{"formula": "intermetallic Ta2WMo2", "sg": "I4mm, no. 107", "case": "+1.5% biaxial strain parallel to (001)", "xc": "DFT-r2SCAN", "D(E) averaged from about 0.2 eV below to about 0.2 eV above EF [states/eV per atom]": 0.498}
{"formula": "wurtzite magnesium oxide", "case": "P = 3 GPa", "xc": "GW (G0W0@PBE)", "calculated electronic band gap [eV]": 5.8, "experiment": "MgO (Fm-3m) at ambient pressure: band gap = 7.77 eV"}
{"formula": "lanthanum scandate (LaScO3)", "sg": "P3m1, no. 156", "xc": "DFT-PBE", "average volume per atom [Å³ per atom]": 14, "experiment": "LaScO3 (Pnma): volume = 13.31 Å³/atom (diffraction)"}
{"formula": "δ′-niobium nitride", "sg": "P6_3/mmc, no. 194", "xc": "DFT-PBE", "D(E) averaged from about 0.2 eV below to about 0.2 eV above EF [states/eV per atom]": 0.204}
{"formula": "intermetallic TiVW", "sg": "Imma, no. 74", "xc": "DFT-PBE", "ρ [g/cm3]": 9.711, "mean distance to the closest neighbouring atom [Å]": 2.705, "cell parameter a [Å]": 5.082, "length of lattice vector b [Å]": 5.238, "c-axis lattice parameter [Å]": 7.263, "mean distance d_avg of the 16 nearest atoms from the Ti site [Å]": 3.054}
{"formula": "scandium nickel tin telluride Sc2Ni2SnTe", "sg": "R3m, no. 160", "xc": "GW (G0W0@PBE)", "calculated electronic band gap [eV]": 0.5}
{"formula": "cesium iron telluride CsFeTe2", "sg": "C2/c, no. 15", "xc": "DFT-PBE", "maximum spin magnetic moment on a single atom [μB]": 2.958, "hole effective mass mh* harmonically averaged over directions [m₀]": 0.907}
{"formula": "K2AuYCl6", "sg": "Fm-3m", "xc": "DFT-PBEsol", "average volume per atom [Å³ per atom]": 29}
{"formula": "InAlSn4P2", "sg": "P-6m2", "xc": "SevenNet-0 (machine-learned potential)", "remark": "without LO-TO splitting", "highest-frequency Γ mode without LO–TO splitting [cm⁻¹]": 195}
{"formula": "bismuth (Bi)", "sg": "Pmma, no. 51", "case": "initialized in the P2/m phase", "xc": "DFT-PBE", "remark": "doubtful", "D(E) averaged from about 0.2 eV below to about 0.2 eV above EF [states/eV per atom]": 0.512}
{"formula": "Nb3VC4", "sg": "Pm-3m", "xc": "SevenNet-0 (machine-learned potential)", "formation enthalpy [eV atom⁻¹]": -0.4}
{"formula": "gallium vanadate (GaVO4)", "sg": "Cmmm, no. 65", "case": "in the unit cell of AlVO4", "xc": "DFT-PBEsol", "calculated electronic band gap [eV]": 0.4}
{"formula": "AgBi2S3Br", "sg": "P21/m", "case": "+2.4% uniaxial strain along [100], other dimensions held", "xc": "SevenNet-0 (machine-learned potential)", "elastic strain energy [meV/atom]": 1.844, "uniaxial stress (tension positive) [GPa]": 0.949}
{"formula": "ordered Si0.5Ge0.5", "sg": "P3m1, no. 156", "xc": "PET-OMAD-S (machine-learned potential)", "remark": "without LO-TO splitting", "highest-frequency Γ mode without LO–TO splitting [cm⁻¹]": 460, "experiment": "Si0.5Ge0.5 (diamond-type random alloy, Fd-3m): highest zone-centre phonon = 490 cm⁻¹ (film, 300 K, Raman scattering)"}
{"formula": "Sc3BSn", "sg": "Pm-3m, no. 221", "xc": "DFT-PBEsol", "average volume per atom [Å³ per atom]": 19, "experiment": "volume = 19.10 Å³/atom (diffraction)"}
{"formula": "lithium bismuthate (LiBiO3)", "sg": "R-3c, no. 167", "xc": "DFT-PBEsol", "modulus of rigidity (Hill average) [GPa]": 64.24, "aggregate Young's modulus Y (VRH) [GPa]": 162.7, "c11 [GPa]": 206.4, "c12 [GPa]": 76.18, "c13 [GPa]": 79.13}
{"formula": "scandium monogermanide (ScGe)", "sg": "Cmcm, no. 63", "xc": "DFT-PBEsol", "D(E) averaged from about 0.2 eV below to about 0.2 eV above EF [states/eV per atom]": 0.502, "⟨vF⟩ [10⁵ m/s]": 4.429}
{"formula": "Cd2Zn4S3Te3", "sg": "Cm", "case": "+3% biaxial strain in the (001) plane, other dimensions held", "xc": "DFT-r2SCAN", "mean distance to the closest neighbouring atom [Å]": 2.501, "shortest Te–X distance (X in the first shell) [Å]": 2.640, "maximum first-shell bond length around tellurium [Å]": 2.866}
{"formula": "intermetallic Co3Mn", "sg": "Pm-3m, no. 221", "case": "-0.5% biaxial strain parallel to (001)", "xc": "MEAM (force field)", "average volume per atom [Å³ per atom]": 11}
{"formula": "Ti2CSi", "sg": "Pmm2, no. 25", "case": "+1.6% biaxial strain parallel to (001)", "xc": "MACE-MPA-0 (machine-learned potential)", "average volume per atom [Å³ per atom]": 14}
{"formula": "iridium oxide (IrO2)", "sg": "P4_2/mnm, no. 136", "xc": "DFT-PBEsol", "formation enthalpy [eV atom⁻¹]": -0.9, "experiment": "formation enthalpy = -240.2 kJ/mol"}
{"formula": "ordered Ga0.5Al0.5As0.5Sb0.5", "sg": "Pmm2, no. 25", "xc": "DFT-r2SCAN", "calculated minimum direct band gap [eV]": 0.706}
{"formula": "cadmium zinc tin oxide CdZnSnO4", "sg": "Pmc2_1, no. 26", "xc": "r²SCAN+rVV10", "remark": "doubtful: it includes the strain energy of another functional's geometry", "formation enthalpy [eV atom⁻¹]": -1.7}
{"formula": "BaCa2F6", "sg": "P-3m1", "case": "+1.6% biaxial strain in the (0001) plane", "xc": "DFT-PBEsol", "cell parameter a [Å]": 4.107, "c-axis lattice parameter [Å]": 19.33, "ρ [g/cm3]": 3.898, "mean distance to the closest neighbouring atom [Å]": 2.366, "shortest F–X distance (X in the first shell) [Å]": 2.266, "maximum first-shell bond length around fluorine [Å]": 3.155}
{"formula": "ordered PbZr0.5Ti0.5O3", "sg": "Pmm2, no. 25", "xc": "DFT-PBE", "hole effective mass mh* harmonically averaged over directions [m₀]": 0.574}
{"formula": "CaHoPd2", "sg": "Fm-3m", "case": "-1.5% biaxial strain in the (001) plane", "xc": "DFT-PBEsol", "remark": "not the ground state", "ρ [g/cm3]": 8.493, "mean distance to the closest neighbouring atom [Å]": 2.983, "shortest Ho–X distance (X in the first shell) [Å]": 2.983, "maximum first-shell bond length around holmium [Å]": 2.983, "strain perpendicular to the (001) plane [%]": 1.581}
{"formula": "CoNi3Ge2Si2", "sg": "Pm, no. 6", "xc": "PET-OMat-S (machine-learned potential)", "formation enthalpy [eV atom⁻¹]": -0.4}
{"formula": "Sn2SbCl", "sg": "P-6m2", "xc": "DFT-r2SCAN", "modulus of rigidity (Hill average) [GPa]": 12.69, "aggregate Young's modulus Y (VRH) [GPa]": 34.23, "c11 [GPa]": 54.75, "c12 [GPa]": 27.53, "c13 [GPa]": 31.18, "c33 [GPa]": 50.17}
{"formula": "BiAlS3", "sg": "P21/m", "xc": "PET-OMat-S (machine-learned potential)", "formation enthalpy [eV atom⁻¹]": -0.7}
{"formula": "ordered Sr0.5Ca0.5MgH4", "sg": "P-3m1, no. 164", "xc": "PET-OMat-S (machine-learned potential)", "remark": "without LO-TO splitting", "highest-frequency Γ mode without LO–TO splitting [cm⁻¹]": 1506}
{"formula": "PtNi3Si4", "sg": "Pm", "case": "at 7.5 GPa", "xc": "revPBE", "D(E) averaged from about 0.2 eV below to about 0.2 eV above EF [states/eV per atom]": 0.278}
{"formula": "SnCd2Se3", "sg": "I4/mmm", "xc": "PW91", "D(E) averaged from about 0.2 eV below to about 0.2 eV above EF [states/eV per atom]": 0.168}